AlB2Mn2 MAB phase, spin-restricted by r²SCAN => formation enthalpy -0.3 eV/atom
tetragonal Al2MgTe4 [I-4] by r²SCAN => formation enthalpy -0.7 eV/atom
orthorhombic AsIrZr [Pnma] by r²SCAN => formation enthalpy -1.0 eV/atom
GeSi3 [P-4m2] by HSE06 => formation enthalpy 0.0 eV/atom
orthorhombic GaNi3Sc3 [Cmcm] by r²SCAN => formation enthalpy -0.5 eV/atom
orthorhombic AgF3Mg [Imma] by r²SCAN => formation enthalpy -2.8 eV/atom
Mg2Ni6B [Fm-3m] by r²SCAN => formation enthalpy -0.2 eV/atom
monoclinic Cd2Mg2Se3Te [C2] by r²SCAN+rVV10 => formation enthalpy -1.0 eV/atom
FePt2N [P4/nmm] by r²SCAN => formation enthalpy 0.1 eV/atom
Sr2Ti6O13 [C2/m] by r²SCAN => formation enthalpy -3.3 eV/atom
tetragonal HfMn4Ni15 [P4/mmm] by r²SCAN => formation enthalpy -0.2 eV/atom
triclinic C11H15BF2 [P-1] by HSE06+D3 => formation enthalpy -0.4 eV/atom
proustite Ag3AsS3 by HSE06 => formation enthalpy -0.2 eV/atom [expt.: formation enthalpy = -111 kJ/mol, or -0.165 eV per atom (by high-temperature calorimetry)]
monoclinic BaNaPS4 [P21/m] by r²SCAN+rVV10 => formation enthalpy -1.3 eV/atom
gypsum (CaSO4·2H2O) by r²SCAN+rVV10 => formation enthalpy -1.8 eV/atom [expt.: formation enthalpy = -2021.1 kJ/mol for CaSO4(H2O)2 (298.15 K)]
rhombohedral BrIN2Sr4 [R-3m] by r²SCAN+rVV10 => formation enthalpy -1.5 eV/atom